Simulation summary

1. Y4GeTe4 in C2/m, no. 12: r2SCANh calculated band-gap energy 0.48 eV
2. Sc3Si6N11 in P4bm, no. 100: HSE06 calculated band-gap energy 3.69 eV
3. β-PbO in Pbcm: HSE06+D3 calculated band-gap energy 2.94 eV [experimental value: band gap = 2.7 eV (at an unstated temperature)]
4. LaB3O6 in C2/c, no. 15: r²SCAN calculated band-gap energy 5.43 eV
5. SbAsSe3 in Pnma, start: r²SCAN: GW (G0W0 from r2SCAN) calculated band-gap energy 0.98 eV
6. BiSnO2Cl in I4mm: HSE06 calculated band-gap energy 2.46 eV
7. VRuP in Pnma, no. 62: r²SCAN calculated band-gap energy 0.00 eV
8. NiSnO3 in R-3, no. 148: HSE06 calculated band-gap energy 3.51 eV
9. Al2SnTe in I-42d, no. 122: r2SCAN+rVV10 calculated band-gap energy 1.34 eV
10. NaCuTe in P4/nmm, no. 129: HSE06 calculated band-gap energy 1.68 eV
11. GeSi7 in P-43m, no. 215, start: r²SCAN: GW (G0W0 from r2SCAN) calculated band-gap energy 1.12 eV
12. PrAgOSe in P4/nmm, no. 129: HSE06 (remark: 4f levels left out) calculated band-gap energy 2.06 eV
13. LiNiBi2 in P-3m1, no. 164: r²SCAN calculated band-gap energy 0.00 eV
14. LaScSb in I4/mmm: PBEsol calculated band-gap energy 0.00 eV
15. LiBi3S5 in C2/m: HSE06 calculated band-gap energy 1.74 eV
16. BaAl2O(BO3)2 in R32, no. 155: DD-r2SCANH with spin-orbit coupling calculated band-gap energy 8.83 eV [experimental value: optical gap = 6.19 eV]
17. RbTlS4 in P1, no. 1: r2SCAN+rVV10 calculated band-gap energy 1.86 eV
18. FePdSb6 in Pn-3, no. 201: HSE06 calculated band-gap energy 0.00 eV
19. HgCd2Te2S in Cmc2_1, no. 36: r2SCAN+rVV10 calculated band-gap energy 0.73 eV
20. Sr3SiO5 in P4/ncc, no. 130: HSE06 calculated band-gap energy 5.56 eV
21. Ti4SnO10 in Cmmm, no. 65: HSE06 calculated band-gap energy 3.48 eV
22. Tl4P2O7 in P-3m1, no. 164: HSE06 calculated band-gap energy 3.47 eV
23. Hg2CdTe2S in Imm2, no. 44: HSE06 calculated band-gap energy 0.42 eV
24. BaEr2NiO5 in Immm: r2SCAN+U (remark: 4f levels left out) calculated band-gap energy 2.73 eV